With r2SCAN+rVV10, we obtain for Ta2AgYTe6 (space group #2) (remark: the magnetic order is undecided) a maximum local magnetic moment of 0.16 μB, a μ0M of 0.00 T, an absolute DOS spin polarization at EF of 0.00 % and an energy gain of the FM state over the most stable alternative spin configuration of 0.0 meV per magnetic atom.

With r²SCAN, we obtain for Ba3B2 (space group #123) a maximum local magnetic moment of 0.13 μB, a μ0M of 0.00 T, an absolute DOS spin polarization at EF of 15 % and an energy gain of the FM state over the most stable alternative spin configuration of 469 meV per magnetic atom.

Calculations on TiGa3O6 (space group #12) with r2SCAN+U yield a maximum local magnetic moment of 0.64 μB, a μ0M of 0.00 T and an energy gain of the FM state over the most stable alternative spin configuration of -112 meV per magnetic atom.

With r²SCAN, we obtain for Co2Fe2Mn (space group #166) a maximum local magnetic moment of 3.39 μB, a μ0M of 2.48 T, an absolute DOS spin polarization at EF of 8 % and an energy gain of the FM state over the most stable alternative spin configuration of 182 meV per magnetic atom.

With r²SCAN, we obtain for AuCo3 (space group #147) a maximum local magnetic moment of 1.98 μB, a μ0M of 1.28 T, an absolute DOS spin polarization at EF of 56 % and an energy gain of the FM state over the most stable alternative spin configuration of 37 meV per magnetic atom.

With r²SCAN, we obtain for Al2Zr3 (space group #136) (remark: the magnetic order is undecided) a maximum local magnetic moment of 0.09 μB, a μ0M of 0.03 T, an absolute DOS spin polarization at EF of 8 % and an energy gain of the FM state over the most stable alternative spin configuration of 1 meV per magnetic atom.

With r2SCAN+rVV10, we obtain for WMnCu2Te5 (space group #5) (remark: the magnetic order is undecided) a maximum local magnetic moment of 3.91 μB, a μ0M of 0.18 T, an absolute DOS spin polarization at EF of 38 % and an energy gain of the FM state over the most stable alternative spin configuration of 0.0 meV per magnetic atom.

With r2SCAN+U, we obtain for Mn4Cu3Li5O12 (space group #12) a maximum local magnetic moment of 2.66 μB, a μ0M of 0.00 T and an energy gain of the FM state over the most stable alternative spin configuration of -1 meV per magnetic atom.

Calculations on AuMn2 (space group #139) with OFR2 yield a maximum local magnetic moment of 3.58 μB, a μ0M of 0.00 T, an absolute DOS spin polarization at EF of 0.00 % and an energy gain of the FM state over the most stable alternative spin configuration of -385 meV per magnetic atom. Experiment gives it an ordered moment of 4 μB (tetragonal I4/mmm, for Mn, neutron powder diffraction).

Calculations on RuGa2O5 (space group #12) with r²SCAN yield a maximum local magnetic moment of 1.11 μB, a μ0M of 0.00 T and an energy gain of the FM state over the most stable alternative spin configuration of -15 meV per magnetic atom.

Calculations on LiFe2F6 (space group P42nm) with r2SCAN+U yield a maximum local magnetic moment of 4.08 μB, a μ0M of 0.00 T and an energy gain of the FM state over the most stable alternative spin configuration of -36 meV per magnetic atom.

With r²SCAN, we obtain for Pt8OsFe7 (space group #139) a maximum local magnetic moment of 3.32 μB, a μ0M of 1.31 T, an absolute DOS spin polarization at EF of 6 % and an energy gain of the FM state over the most stable alternative spin configuration of 31 meV per magnetic atom.

Calculations on TcReHf4Ba6O18 (space group #10) with r²SCAN yield a maximum local magnetic moment of 1.67 μB, a μ0M of 0.00 T and an energy gain of the FM state over the most stable alternative spin configuration of -52 meV per magnetic atom.

Calculations on Nb2CrS4 (space group #164) with r2SCAN+rVV10 yield a maximum local magnetic moment of 3.25 μB, a μ0M of 0.00 T, an absolute DOS spin polarization at EF of 0.00 % and an energy gain of the FM state over the most stable alternative spin configuration of -142 meV per magnetic atom.

Calculations on Ni3Co8 (space group #12) with r²SCAN yield a maximum local magnetic moment of 2.01 μB, a μ0M of 1.66 T, an absolute DOS spin polarization at EF of 66 % and an energy gain of the FM state over the most stable alternative spin configuration of 68 meV per magnetic atom.

Calculations on Ir2GaLaBa3O12 (space group #160) with r²SCAN (remark: the magnetic order is undecided) yield a maximum local magnetic moment of 0.97 μB and a μ0M of 0.00 T.

Calculations on Mo2O3 (space group #206) with r2SCAN+U yield a maximum local magnetic moment of 1.79 μB and a μ0M of 0.00 T.

With r2SCAN+rVV10, we obtain for CoMgS2 (space group #11) a maximum local magnetic moment of 1.69 μB, a μ0M of 0.00 T and an absolute DOS spin polarization at EF of 0.00 %.

Calculations on VAsO3 (space group #62) with r2SCAN+U yield a maximum local magnetic moment of 1.60 μB, a μ0M of 0.43 T and an energy gain of the FM state over the most stable alternative spin configuration of 1 meV per magnetic atom.

Calculations on GeNbO (space group #5) with r²SCAN (remark: the magnetic order is undecided) yield a maximum local magnetic moment of 0.14 μB, a μ0M of 0.02 T and an absolute DOS spin polarization at EF of 1 %.

Calculations on W2TiO6 (space group #113) with r2SCAN+U yield a maximum local magnetic moment of 1.01 μB, a μ0M of 0.00 T and an absolute DOS spin polarization at EF of 0.00 %.

With r²SCAN, we obtain for MnMo3 (space group #123) a maximum local magnetic moment of 2.93 μB, a μ0M of 0.33 T, an absolute DOS spin polarization at EF of 31 % and an energy gain of the FM state over the most stable alternative spin configuration of 20 meV per magnetic atom.

Calculations on PtRh4Co3 (space group #166) with r²SCAN yield a maximum local magnetic moment of 2.23 μB, a μ0M of 0.99 T, an absolute DOS spin polarization at EF of 48 % and an energy gain of the FM state over the most stable alternative spin configuration of 46.5 meV per magnetic atom.

With r²SCAN, we obtain for RuMnO4 (space group #109) a maximum local magnetic moment of 2.47 μB, a μ0M of 0.00 T and an energy gain of the FM state over the most stable alternative spin configuration of -90 meV per magnetic atom.